Simulation summary

We ran PBE+D3 on Tl4Ga4SSe7 (space group P3m1) (at 2 GPa) (remark: doubtful: the gap is so narrow that the bands may be crossed or inverted) and found that its theoretical smallest direct gap is 0.140 eV.
In experiments on MoO3 (orthorhombic alpha-MoO3, Pnma), the smallest direct gap is 3.2 eV (nanostructure, diffuse reflectance spectroscopy). We ran LDA on orthorhombic molybdenum(VI) oxide (space group Cmcm) (remark: doubtful: the gap is so narrow that the bands may be crossed or inverted) and found that its theoretical smallest direct gap is 0.876 eV.